DFT results

beta-CuCNS (R3m), under biaxial strain of -1% in the (10-10) plane by DFT-HSE06 → cell volume per atom 17.9 Å^3/atom [measured: unstrained CuCNS (Pbca): volume 16.53 Å³/atom (diffraction)]
InAl2P2Sb (Imm2) by DFT-PBEsol → m_e* 0.13 m_e
Ag6ZnGa intermetallic (P4/mmm) by PET-MAD-S 1.6 (machine-learned potential) → cell volume per atom 16.8 Å^3/atom
Nb12InAl3 intermetallic (Pmmm), uniaxial strain ∥ [010]: +0.75% by vdW-DF-C09 (remark: doubtful: the average over energy may be far from the value at the Fermi level itself, and can even change the other way) → average DOS within approximately ±0.4 eV of the Fermi level 1.203 states/eV per atom
CoAl5 intermetallic (P4/mmm) by DFT-r2SCAN → B_0 113 GPa
Na9PTe3 (Pm-3m) by DFT-PBEsol → cell volume per atom 28.4 Å^3/atom
Ca2AuO2Cl (R-3m), +1% biaxial strain in the (0001) plane by DFT (LDA) → calculated bandgap 2.71 eV
Cu3BrI2 (Imm2) by B3PW91 → calculated smallest direct gap 2.757 eV
Pb2CdSn2S5 (lead cadmium tin sulfide) (R-3m) by DFT-HSE06 → cell volume per atom 24.4 Å^3/atom
Ni3Li intermetallic (Pmm2) by DFT-PBEsol → magnetic moment per atom 0.31 μB per atom
MgPb5Se3Te3 (P3m1), under biaxial strain of -4.5% in the (11-20) plane by DFT-r2SCAN → calculated smallest direct gap 0.647 eV
NaCuMnSe2 (sodium copper manganese selenide) (Cm), (001)-plane biaxial strain: +1.6%, cell clamped out of plane by DFT-HSE06 → magnetic moment per atom 0.00 μB per atom
MnPd6In intermetallic (I4mm) by EV93 → magnetic moment per atom 0.58 μB per atom
RbBaRhF6 (rubidium barium rhodium fluoride) (F-43m) by DFT-r2SCAN (remark: doubtful) → orientationally averaged effective hole mass (harmonic average) 6.461 m_e
TaMo8 intermetallic (I4/mmm), under biaxial strain of +0.5% in the (100) plane by DFT-r2SCAN → c 3.187 Å, crystallographic density D_x 10.92 g cm⁻³, nearest-neighbor distance averaged over all atoms 2.727 Å, shortest Ta–neighbor distance in the first coordination shell 2.777 Å, longest Ta–neighbour distance in the first coordination sphere 2.777 Å, (100) out-of-plane strain -0.338 %
AuCuFe2O4 (gold copper iron oxide) (P-6m2) by LDA+U → highest spin moment of any atom 4.107 Bohr magnetons